* trigonal C3CaCl2 (No. 164): HISS band gap calculated with HISS 0.10 eV, offset of the lowest direct gap above the band gap calculated with HISS 0.00 eV
* monoclinic Lu2SrTe4 (No. 12): HISS band gap calculated with HISS 1.84 eV, offset of the lowest direct gap above the band gap calculated with HISS 0.22 eV
* monoclinic CuO3V (No. 11): HISS band gap calculated with HISS 1.83 eV, offset of the lowest direct gap above the band gap calculated with HISS 0.00 eV
* RhTe6Cl3 (R-3c): HISS band gap calculated with HISS 1.92 eV, offset of the lowest direct gap above the band gap calculated with HISS 0.11 eV
* orthorhombic silver indium telluride (No. 46): HISS band gap calculated with HISS 0.09 eV, offset of the lowest direct gap above the band gap calculated with HISS 0.00 eV; vs measured: AgInTe2 (chalcopyrite, I-42d): band gap 0.96 eV
* orthorhombic cesium tetraiodocadmate (No. 20): HISS band gap calculated with HISS 4.46 eV, offset of the lowest direct gap above the band gap calculated with HISS 0.00 eV
* cubic boron arsenide: HISS band gap calculated with HISS 2.16 eV, offset of the lowest direct gap above the band gap calculated with HISS 2.38 eV; vs measured: band gap 1.82 eV (cubic (zinc blende), single crystal, 300 K, UV-visible absorption)
* monoclinic thallium(III) chloride (No. 12): HISS band gap calculated with HISS 3.84 eV, offset of the lowest direct gap above the band gap calculated with HISS 0.15 eV
* Cs2BaGe4 (R3m): HISS band gap calculated with HISS 1.93 eV, offset of the lowest direct gap above the band gap calculated with HISS 0.00 eV
* ZrAuAl (F-43m): HISS band gap calculated with HISS 1.06 eV, offset of the lowest direct gap above the band gap calculated with HISS 0.00 eV